According to PBEsol, PdSiTi4(11-20) surface (P-6m2, #187) (4.5 Å film) has an electron work function of 4.03 eV. According to PBEsol, a neutral missing Se atom (next to 6 Cd) in ordered Cd0.75Mg0.25Se (R-3m, #166) (32-atom cell) has a density of states N(E) averaged over approximately EF ± 0.4 eV of 0.120 states/eV per atom. At the PBE level, Al2ScV(110) surface (Pmmm, #47) (6.9 Å film) shows an electron work function of 4.01 eV. According to HSE06@PBE, a sheet of WSeTe (P63mc) (2 layers) (remark: doubtful) has an EA of 4.15 eV. According to vdW-DF-cx, InLiO (P4/mmm) has a density of states N(E) averaged over approximately EF ± 0.4 eV of 0.172 states/eV per atom. At the PBE level, SrPbTiSnO6 (F-43m) (remark: doubtful) shows an electron effective mass of 0.45 m0. According to PET-OMAD-S (machine-learned potential), Ca2O4Pb(010) surface (Pbam, #55) (14.9 Å film) has an E_surf of 1.08 J/m². According to PBE, α′-Ga2S3(010) surface (Cc, #9) (13.1 Å film) has an average nearest-neighbor distance of 2.270 angstrom, a separation of the film's two opposite outermost atomic planes of 13.01 angstrom and a minimum interatomic distance of 2.192 angstrom. At the PBEsol level, AgCo(10-10) surface (R-3m, #166) (4.6 Å film) shows an electron work function of 4.64 eV. According to r²SCAN, AgCuNiSn(100) surface (Pmn2_1, #31) (4.5 Å film) has an electron work function of 4.31 eV. According to PBE, S2Se2SnW (P-6m2, #187) has a density of states N(E) averaged over approximately EF ± 0.4 eV of 0.398 states/eV per atom. According to PBE+D3(BJ), AsBi4BrSeTe3 (Cm, #8) has a mass per unit volume of 7.730 g/cc, an average nearest-neighbor distance of 2.954 angstrom, a lattice parameter a of 19.73 angstrom, a unit-cell parameter b of 4.273 angstrom, a unit-cell parameter c of 7.454 angstrom and an interaxial angle β in the conventional cell of 96.72 °. According to HSEsol, AlAsIn2P2(11-20) surface (P3m1, #156) (6.2 Å film) has a computed band gap of 1.26 eV. At the GFN1-xTB (tight binding) level, ordered Sn0.3Si0.2Ge0.5 (R3m, #160) shows a bulk modulus B of 66 GPa. At the PBEsol level, PdSi2Ti (Pmn2_1, #31) shows a heat of formation of -0.61 eV per atom. At the PBE level, the neutral Co self-interstitial in Al9AuCaCo (P-6m2, #187) (24-atom cell, from the pure elements) shows a formation energy of 0.05 eV. According to PBEsol, NbO4Ti(100) surface (Imm2, #44) (7.8 Å film) (remark: doubtful: the average over energy may be far from the value at the Fermi level itself, and can even change the other way) has a density of states N(E) averaged over approximately EF ± 0.2 eV of 0.581 states/eV per atom. At the PBEsol level, CNbOV(11-20) surface (R3m, #160) (4.6 Å film) shows an E_surf of 2.68 J/m². According to MACE-MPA-0 (machine-learned potential), HfNb2MnP2 (Pmn21) has a Hill-averaged shear modulus GH of 64.22 GPa, a VRH-averaged elastic modulus E of 169.5 GPa, a VRH Poisson's ratio of 0.320, a longitudinal acoustic velocity (polycrystalline average) of 5.247 km/s, a transverse wave speed cT in a polycrystalline solid of 2.701 km/s and a Debye temperature derived from elastic moduli of 364.1 K. According to PET-OMat-S+D3(BJ) (machine-learned potential), AlGaO3 (R-3, #148) has a cell volume per atom of 9.2 Å³/atom. According to rev-vdW-DF2, a sheet of alpha-GeSe (Pnma) (2 layers) has a cleavage energy Ecl of 0.50 J/m². At the rev-vdW-DF2 level, the neutral Fe self-interstitial in Cl6FeRu (P-31m, #162) (24-atom cell, from the pure elements) shows a formation energy of -0.04 eV. According to PBEsol, Na3Sb (Cmcm, #63) (under -1.2% of biaxial strain in the (11-20) plane) has a lattice parameter a of 5.347 angstrom, a unit-cell parameter b of 9.077 angstrom and a unit-cell parameter c of 9.317 angstrom. According to revPBE+D3(BJ), a 2D form of I2La2Te (R-3m, #166) (2 layers) has an electron work function of 3.71 eV. At the PBE level, an In atom occupying a Zn lattice site in ordered Mg0.5Zn0.5O (P-4m2, #115) (1 in 8) (remark: doubtful) shows a ΔE_sub of 1.10 eV. According to r²SCAN, a Nb atom occupying a vanadium lattice site in Cr2O6V (P4_2/mnm, #136) (1 in 4) (remark: doubtful: it includes the strain energy of another functional's geometry) has a ΔE_sub of -1.36 eV. According to LDA, FeNi(10-10) surface (R-3m, #166) (3.6 Å film) has an electron work function of 4.63 eV. At the HSE06@PBE level, the (110) facet of galena (PbS) (Fm-3m, #225) (8.3 Å film) shows a VBM depth below vacuum of 5.05 eV. Measurements on PbS (Fm-3m) find an ionisation energy of 5 eV (photoemission threshold). At the HSE06 level, a 2D form of ordered BiSbSe0.5Te2.5 (P2/m, #10) (2 layers) shows an EA of 4.38 eV. At the LDA level, MoTaW2(010) surface (Cmm2, #35) (6.8 Å film) (remark: doubtful: it includes the strain energy of another functional's geometry) shows an E_surf of 3.47 J/m². At the RPBE+D3 level, a 2D form of ordered InSe0.75S0.25 (Pmn2_1, #31) (2 layers) (remark: doubtful) shows an EA of 4.33 eV. At the PET-MAD-S 1.6 (machine-learned potential) level, SiTi (Cmmm, #65) shows a heat of formation of -0.54 eV per atom. When SiTi (Pnma) is measured, the formation enthalpy is -143 kJ/mol (mass spectrometry).